Simulation summary

- rhombohedral Ge5Si3 (R3m), uniaxial ε_[11-20] = +2.4%, ε_⊥ = 0: DFT-HSE06 theoretical band gap 0.93 eV
- hexagonal LaPRh (P6_3/mmc): DFT-r2SCAN theoretical band gap 0.00 eV [observed: LaPRh (I41md): band gap = 0 eV (a metal, no gap)]
- triclinic Au4Br3ClSe4 (P1): DFT (LDA) theoretical band gap 0.33 eV
- monoclinic BiIMgS2 (C2/m): DD-r2SCANH theoretical band gap 2.79 eV
- tetragonal Pt3WZn2 (P4/mmm): DFT-r2SCAN theoretical band gap 0.00 eV
- wurtzite ZnTe (P63mc): GW (G0W0@r2SCAN) theoretical band gap 2.49 eV [observed: ZnTe (P63mc): band gap = 2.3 eV (nanostructure, micro-photoluminescence of single nanowires at room temperature)]
- tetragonal AuCaSiZn2 (I4mm), [100] axis strained uniaxially by -1.2%: r2SCAN+SOC theoretical band gap 0.00 eV
- rhombohedral Cu3Mn (R-3m): PBEsol+DMFT (remark: not the ground state) theoretical band gap 0.00 eV
- rhombohedral Cd3MgS2Se2 (R3m), under 3 GPa pressure: DFT-r2SCAN theoretical band gap 1.45 eV
- trigonal As2MgO6 (P-31m): DD-r2SCANH theoretical band gap 7.10 eV
- hexagonal Al2NiRuTi2 (P-6m2): DFT-HSE06 theoretical band gap 0.00 eV
- trigonal AlGaSSe (P3m1), biaxially strained by -3% in the (0001) plane, cell otherwise fixed: HSE06+D3(BJ) theoretical band gap 2.02 eV
- Ba2RuZnO6 (Fm-3m), +1% uniaxial strain along [111]: v2-sregTM (remark: not the ground state) theoretical band gap 0.00 eV
- monoclinic Cs2I4InTl (P2/m): DFT-PBEsol theoretical band gap 2.31 eV
- NbIr3 (Pm-3m), +3% uniaxial strain along [110]: DFT-r2SCAN theoretical band gap 0.00 eV
- tetragonal NiPtSi (P4_2/mmc): DFT-PBEsol theoretical band gap 0.00 eV [observed: NiPtSi (P-62m): band gap = 0 eV (metallic, no gap)]
- monoclinic BrCl3KNa2Tl (Pm): HSE03 theoretical band gap 4.30 eV
- tetragonal CsMg2NaP2 (P4mm): DFT-HSE06 theoretical band gap 1.80 eV
- half-Heusler BiRhZr: GW (G0W0@PBEsol) theoretical band gap 1.35 eV
- SrBi2O6 (P-31m), +3% biaxial strain in the (10-10) plane: DD-RSH-CAM+SOC theoretical band gap 4.12 eV [observed: unstrained SrBi2O6 (P-31m): optical gap = 2.0 eV (diffuse reflectance)]
- tetragonal MgO2Zn (P4/mmm): DFT (LDA) theoretical band gap 1.80 eV [observed: MgO2Zn (alloy, P63mc): band gap = 4.5 eV (film)]
- cubic BaF6Fr2Sr (Fm-3m): WC theoretical band gap 5.48 eV
- triclinic BrLuMoO4 (P-1), [001] axis strained uniaxially by +1.6%: DFT-HSE06 theoretical band gap 3.27 eV
- tetragonal MgTe4Zn3 (P-4m2): HSEsol theoretical band gap 2.21 eV [observed: MgTe4Zn3 (alloy, F-43m): band gap = 2.4 eV (UV-vis-NIR transmittance)]